First-principles data

* orthorhombic PtEr in #62: HSEsol density of states within about 0.2 eV of the Fermi level 0.477 states/eV per atom, spin polarisation near the Fermi level 4.66 %, largest spin moment on one atom 3.034 μB; vs observed: ordered moment = 8.1 μB (polycrystal, for Er, 4.2 K, neutron diffraction)